Computed values

We ran HSE06+D3 on orthorhombic dicalcium germanide and found that its cell volume per atom is 26.3 Å3/atom. Experiment gives Ca2Ge (P63mc) a volume of 31.39 Å³/atom (diffraction). We ran AM05 on Bi7F11O5 in No. 5 and found that its cell volume per atom is 15.1 Å3/atom. When it is measured, the volume is 14.85 Å³/atom (293 K, diffraction). When B2 nitinol is calculated with RPBE, the cell volume per atom is 14.0 Å3/atom. When TiNi (P21/m) is measured, the volume is 13.73 Å³/atom (diffraction). We ran r2SCANh on aluminum chloride in No. 12 and found that its cell volume per atom is 23.3 Å3/atom. As measured, it has a volume of 22.09 Å³/atom (diffraction).